r²SCAN predicts that LaYScAlO₆ (R3) (under uniaxial strain of -1% in the [112̄0] direction) has a length of lattice vector c of 13.66 Å, a density of 5.315 g/cm3, a mean distance to the closest neighbouring atom of 2.017 Å, a smallest first-neighbour distance of lanthanum of 2.302 Å, a longest La bond length in the first coordination shell of 2.316 Å and an average transverse strain of 0.301 %. Measurements on HgS (P3221) find a = 4.15, c = 9.5 Å (cinnabar) and a density of 8.09 g/cm³ (cinnabar). HSE06+D3 predicts that cinnabar (mercury sulfide) (P3₂21) has a length of lattice vector c of 9.617 Å, a density of 7.604 g/cm3, a mean distance to the closest neighbouring atom of 2.366 Å, a smallest first-neighbour distance of mercury of 2.366 Å and a longest Hg bond length in the first coordination shell of 2.366 Å. r²SCAN gives Ni₆CuAgGa₄ (I4/mmm) (ε_biax = +2% in the (100) plane) a length of lattice vector c of 18.30 Å, a density of 9.006 g/cm3, a mean distance to the closest neighbouring atom of 2.450 Å, a smallest first-neighbour distance of silver of 2.603 Å, a longest Ag bond length in the first coordination shell of 3.073 Å and a strain component in the direction normal to (100) of -1.765 %. r²SCAN gives CaAu4In2 (I4/mmm) (-2% biaxial strain in the (100) plane) a length of lattice vector c of 5.650 Å, a density of 12.32 g/cm3, a mean distance to the closest neighbouring atom of 2.825 Å, a smallest first-neighbour distance of gold of 2.782 Å and a strain component in the direction normal to (100) of 2.094 %. r²SCAN gives MgBe₄SSe₄ (R3m) (ε_biax = +2% in the (101̄0) plane) a length of lattice vector c of 47.07 Å, a density of 3.607 g/cm3, a mean distance to the closest neighbouring atom of 2.247 Å, a smallest first-neighbour distance of magnesium of 2.462 Å, a longest Mg bond length in the first coordination shell of 2.620 Å and a strain component in the direction normal to (101̄0) of -1.141 %. GGA-PBEsol gives Hf₄MnCu (P4/mmm) (under uniaxial strain of -0.5% in the [100] direction) a length of lattice vector c of 10.70 Å, a density of 13.04 g/cm3, a mean distance to the closest neighbouring atom of 2.758 Å, a smallest first-neighbour distance of copper of 2.811 Å, a longest Cu bond length in the first coordination shell of 3.157 Å and an average transverse strain of 0.161 %. Experimentally, unstrained NbS (WC type, P-6m2) has a = 3.32, c = 3.23 Å (S-poor, in equilibrium with Nb, X-ray powder diffraction). r²SCAN gives niobium monosulfide (P6̄m2) (ε_biax = -2% in the (101̄0) plane) a length of lattice vector c of 3.247 Å, a density of 6.799 g/cm3, a mean distance to the closest neighbouring atom of 2.496 Å, a smallest first-neighbour distance of niobium of 2.496 Å, a longest Nb bond length in the first coordination shell of 2.511 Å and a strain component in the direction normal to (101̄0) of 1.664 %. r²SCAN gives Cr₄Ru (I4/m) (ε_biax = -2% in the (100) plane) a length of lattice vector c of 2.791 Å, a density of 8.907 g/cm3, a mean distance to the closest neighbouring atom of 2.404 Å, a smallest first-neighbour distance of ruthenium of 2.520 Å, a longest Ru bond length in the first coordination shell of 2.813 Å and a strain component in the direction normal to (100) of 1.988 %. r2SCAN+D3(BJ) predicts that carbon disulfide (Cmce) (3 GPa) (remark: doubtful) has a length of lattice vector c of 8.603 Å. GGA-PBEsol gives Cd₂Au₂AsSb (P3m1) (remark: doubtful) a length of lattice vector c of 7.804 Å. r2SCAN+D3(BJ) predicts that OI₂ (I4₁/amd) (0.5 GPa) (remark: doubtful) has a length of lattice vector c of 9.048 Å, a mean distance to the closest neighbouring atom of 2.094 Å and a mean radius of the first coordination shell around the iodine site of 2.094 Å. r²SCAN gives MgMnCu₄Zn₂ (P4/mmm) (ε_biax = +1.5% in the (100) plane) a length of lattice vector c of 6.168 Å, a density of 7.167 g/cm3, a mean distance to the closest neighbouring atom of 2.560 Å, a smallest first-neighbour distance of manganese of 2.553 Å and a longest Mn bond length in the first coordination shell of 2.582 Å. When unstrained BaMn2As2 (tetragonal ThCr2Si2-type, I4/mmm) is measured, a = 4.169, c = 13.473 Å (single crystal, 293 K, single-crystal x-ray diffraction). GGA-PBEsol predicts that barium manganese arsenide (I4/mmm) (ε_biax = -1% in the (100) plane) has a length of lattice vector c of 12.89 Å, a density of 6.388 g/cm3, a mean distance to the closest neighbouring atom of 2.624 Å, a smallest first-neighbour distance of barium of 3.366 Å, a longest Ba bond length in the first coordination shell of 4.034 Å and a strain component in the direction normal to (100) of 0.607 %. r²SCAN predicts that W₃Pd₂ (I4/mmm) (remark: doubtful) has a length of lattice vector c of 21.03 Å. HSE predicts that RbTaCl₆ (R3̄m) has a length of lattice vector c of 8.721 Å, a density of 3.158 g/cm3 and a mean distance to the closest neighbouring atom of 2.501 Å. Experiment gives unstrained BaZnSi (P63/mmc) a = 4.387, c = 9.683 Å (diffraction). r²SCAN gives BaZnSi (P6₃/mmc) (ε_biax = +2.4% in the (101̄0) plane) a length of lattice vector c of 10.07 Å, a density of 4.586 g/cm3, a mean distance to the closest neighbouring atom of 2.837 Å, a smallest first-neighbour distance of silicon of 2.491 Å, a longest Si bond length in the first coordination shell of 2.546 Å and a strain component in the direction normal to (101̄0) of -1.171 %. r²SCAN predicts that CrP (I41md) (remark: doubtful) has a length of lattice vector c of 10.62 Å. r²SCAN gives AuSbO₂ (R3̄m) (ε_biax = -3% in the (0001) plane) (remark: doubtful) a length of lattice vector c of 18.85 Å and a mean distance to the closest neighbouring atom of 2.101 Å. GGA-PBEsol gives CdZnSeTe (R3m) (remark: doubtful) a length of lattice vector c of 21.32 Å. Experimentally, unstrained PtTe2 (CdI2 type, P-3m1) has a = 4.01, c = 5.201 Å. r²SCAN gives moncheite (platinum ditelluride) (ε_biax = +2% in the (0001) plane) (remark: doubtful) a length of lattice vector c of 5.302 Å. r²SCAN predicts that WPd₆Ga (P4/mmm) (ε_biax = -1% in the (100) plane) has a length of lattice vector c of 7.764 Å, a density of 12.61 g/cm3, a mean distance to the closest neighbouring atom of 2.718 Å, a smallest first-neighbour distance of palladium of 2.704 Å, a longest Pd bond length in the first coordination shell of 2.792 Å and a strain component in the direction normal to (100) of 1.110 %. r²SCAN gives TiMo₃ (R3̄m) (ε_biax = -1.5% in the (112̄0) plane) a length of lattice vector c of 2.749 Å, a density of 9.028 g/cm3, a mean distance to the closest neighbouring atom of 2.670 Å, a smallest first-neighbour distance of molybdenum of 2.670 Å, a longest Mo bond length in the first coordination shell of 2.749 Å and a strain component in the direction normal to (112̄0) of 1.554 %. HSE predicts that In4GaN5 (I4/m) (-0.8% uniaxial strain along [100]) has a length of lattice vector c of 4.601 Å, a density of 8.375 g/cm3, a mean distance to the closest neighbouring atom of 2.204 Å, a smallest first-neighbour distance of nitrogen of 2.145 Å, a longest N bond length in the first coordination shell of 2.410 Å and an average transverse strain of 0.246 %. In the lab, C20H20F6O4PS12 (P-1) shows a = 5.781, b = 9.22, c = 15.784 Å (single crystal, 293 K, single-crystal X-ray diffraction, on the paper's own axes). r2SCAN+D3(BJ) predicts that C₂₀H₂₀F₆O₄PS₁₂ (P1̄) (0.5 GPa) (remark: doubtful: two programs disagree under rVV10) has a length of lattice vector c of 15.85 Å. r²SCAN predicts that Ca₂Cu₂ZnO₂S₂ (I4/mmm) (ε_biax = +3% in the (100) plane) has a length of lattice vector c of 17.59 Å, a density of 4.485 g/cm3, a mean distance to the closest neighbouring atom of 2.257 Å, a smallest first-neighbour distance of oxygen of 1.923 Å, a longest O bond length in the first coordination shell of 2.018 Å and a strain component in the direction normal to (100) of -1.867 %. Experiment gives unstrained MoNi4 (ordered tetragonal, I4/m) a = 5.731, c = 3.571 Å. r²SCAN predicts that beta-MoNi₄ (under uniaxial strain of -0.75% in the [110] direction) has a length of lattice vector c of 3.536 Å, a density of 9.703 g/cm3, a mean distance to the closest neighbouring atom of 2.503 Å, a smallest first-neighbour distance of molybdenum of 2.514 Å, a longest Mo bond length in the first coordination shell of 2.537 Å and an average transverse strain of 0.267 %. r²SCAN predicts that Ag₆SeO₆ (R3̄) (ε_biax = +2% in the (112̄0) plane) has a length of lattice vector c of 6.612 Å, a density of 7.568 g/cm3, a mean distance to the closest neighbouring atom of 1.997 Å, a smallest first-neighbour distance of oxygen of 1.840 Å, a longest O bond length in the first coordination shell of 1.841 Å and a strain component in the direction normal to (112̄0) of -2.660 %. When unstrained Cu4Si (phase not stated) is measured, the density is 7.53 g/cm³. r²SCAN predicts that Cu₄Si (I4/m) (under uniaxial strain of +1% in the [110] direction) has a length of lattice vector c of 3.651 Å, a density of 8.079 g/cm3, a mean distance to the closest neighbouring atom of 2.478 Å, a smallest first-neighbour distance of copper of 2.473 Å and a longest Cu bond length in the first coordination shell of 2.576 Å. r²SCAN gives TiNb₄C₄ (I4/m) (under uniaxial strain of +2% in the [110] direction) a length of lattice vector c of 4.464 Å, a density of 6.943 g/cm3, a mean distance to the closest neighbouring atom of 2.100 Å, a smallest first-neighbour distance of carbon of 2.081 Å, a longest C bond length in the first coordination shell of 2.366 Å and an average transverse strain of -0.373 %. When unstrained BeO (rutile, P42/mnm) is measured, the density is 2.69 g/cm³ (high-temperature form, above about 2050 C). When unstrained BeO (β, P42/mnm) is measured, a = 4.75, c = 2.74 Å (high-temperature phase, prepared at 2100 C, X-ray diffraction). HSE gives beryllium oxide (P4₂/mnm) (under uniaxial strain of -1% in the [100] direction) a length of lattice vector c of 2.684 Å, a density of 2.944 g/cm3, a mean distance to the closest neighbouring atom of 1.611 Å, a smallest first-neighbour distance of oxygen of 1.611 Å, a longest O bond length in the first coordination shell of 1.667 Å and an average transverse strain of 0.248 %. Experiment gives unstrained VSe (NiAs type, P63/mmc) a = 3.58, c = 5.977 Å. r²SCAN predicts that vanadium monoselenide (P6₃/mmc) (ε_biax = -2.4% in the (101̄0) plane) (remark: not the ground state) has a length of lattice vector c of 6.050 Å, a density of 5.768 g/cm3, a mean distance to the closest neighbouring atom of 2.646 Å, a smallest first-neighbour distance of selenium of 2.646 Å, a longest Se bond length in the first coordination shell of 2.674 Å and a strain component in the direction normal to (101̄0) of 1.904 %. In experiments on unstrained Pb3O4 (P42/mbc), the density is 9.1 g/cm³ (298 K). In experiments on unstrained Pb3O4 (minium, P42/mbc), a = 8.815, c = 6.565 Å. r²SCAN predicts that red lead (P4₂/mbc) (ε_biax = +1% in the (100) plane) has a length of lattice vector c of 6.712 Å, a density of 8.619 g/cm3, a mean distance to the closest neighbouring atom of 2.197 Å, a smallest first-neighbour distance of lead of 2.153 Å, a longest Pb bond length in the first coordination shell of 2.341 Å and a strain component in the direction normal to (100) of -1.664 %.